{"formula": "Cd5Mg2O8Zn", "sg": "Pm, monoclinic", "xc": "DFT (PBEsol)", "volume per atom [A^3/atom]": 14.5}
{"formula": "Hf2IMgN3", "sg": "P4/mmm, tetragonal", "xc": "DFT (PBE)", "volume per atom [A^3/atom]": 15.3}
{"formula": "C3HfZr2", "sg": "Immm, orthorhombic", "xc": "SevenNet-0 (machine-learned potential)", "volume per atom [A^3/atom]": 13.0}
{"formula": "AlAs3Ga2In2Sb2", "sg": "Cm, monoclinic", "xc": "MACE-MPA-0 (machine-learned potential)", "volume per atom [A^3/atom]": 28.2}
{"formula": "Cd2Hg2SeTe3", "sg": "P3m1, trigonal", "xc": "Stillinger-Weber (force field)", "volume per atom [A^3/atom]": 32.4}
{"formula": "cuprite Cu2O", "xc": "optB88-vdW", "volume per atom [A^3/atom]": 13.3, "expt.": "volume = 12.97 Å³/atom (diffraction)"}
{"formula": "wolframite-type MgO4W", "sg": "P2/c, monoclinic", "xc": "DFT (PBEsol)", "volume per atom [A^3/atom]": 11.0, "expt.": "volume = 10.98 Å³/atom (diffraction)"}
{"formula": "Hf3O8Zr", "sg": "I-42m, tetragonal", "xc": "DFT (PBE)", "volume per atom [A^3/atom]": 11.3}
{"formula": "YAl5N6", "sg": "C2/m", "xc": "DFT (r2SCAN)", "volume per atom [A^3/atom]": 9.4}
{"formula": "HfO4Ti", "sg": "P2_1/m, monoclinic", "xc": "DFT (PBEsol)", "volume per atom [A^3/atom]": 18.4}
{"formula": "pyrite-type FeTe2", "xc": "DFT (PBE)", "volume per atom [A^3/atom]": 20.5, "expt.": "FeTe2 (Pnnm): volume = 21.44 Å³/atom (diffraction)"}
{"formula": "TiMoSi4", "sg": "F222", "xc": "PET-OMat-S (machine-learned potential)", "volume per atom [A^3/atom]": 13.8}
{"formula": "AgAl", "sg": "R-3m, rhombohedral", "xc": "DFT (PBE)", "volume per atom [A^3/atom]": 17.0}
{"formula": "La2LuO6Y", "sg": "Pm, monoclinic", "xc": "SevenNet-l3i5+D3(BJ) (machine-learned potential)", "volume per atom [A^3/atom]": 14.6}
{"formula": "AlGaInS6Sc", "sg": "R3, rhombohedral", "xc": "MACE-MPA-0 (machine-learned potential)", "volume per atom [A^3/atom]": 20.0}
{"formula": "Hf3Sb", "sg": "P6_3/mmc, hexagonal", "xc": "PET-MAD-S 1.6 (machine-learned potential)", "volume per atom [A^3/atom]": 21.3}
{"formula": "Cd2Sb2Sr", "sg": "C2/m, monoclinic", "xc": "DFT (r2SCAN)", "volume per atom [A^3/atom]": 30.8, "expt.": "Cd2Sb2Sr (P-3m1): volume = 30.04 Å³/atom (diffraction)"}
{"formula": "CHfN2Zr2", "sg": "P-3m1, trigonal", "xc": "PET-MAD-S 1.6 (machine-learned potential)", "volume per atom [A^3/atom]": 12.4}
{"formula": "Sr4Hf4Pb4BiAs", "sg": "P1", "xc": "DFT (PBE)", "volume per atom [A^3/atom]": 29.6}
{"formula": "TaMoN", "sg": "P4/nmm", "xc": "SevenNet-0 (machine-learned potential)", "volume per atom [A^3/atom]": 12.6, "expt.": "volume = 12.34 Å³/atom (diffraction)"}
{"formula": "LaP2Ru2", "sg": "I4/mmm, tetragonal", "xc": "MACE-MPA-0 (machine-learned potential)", "volume per atom [A^3/atom]": 17.6}
{"formula": "AlGaRu2", "sg": "P4/mmm, tetragonal", "xc": "DFT (PBEsol)", "volume per atom [A^3/atom]": 13.3}
{"formula": "BiNaO2", "sg": "P2_1/m, monoclinic", "xc": "SevenNet-0 (machine-learned potential)", "volume per atom [A^3/atom]": 17.6, "expt.": "BiNaO2 (C2/c): volume = 15.60 Å³/atom (diffraction)"}
{"formula": "CdLi2Sn", "sg": "Fm-3m, cubic", "xc": "DFT (PBE)", "volume per atom [A^3/atom]": 19.1}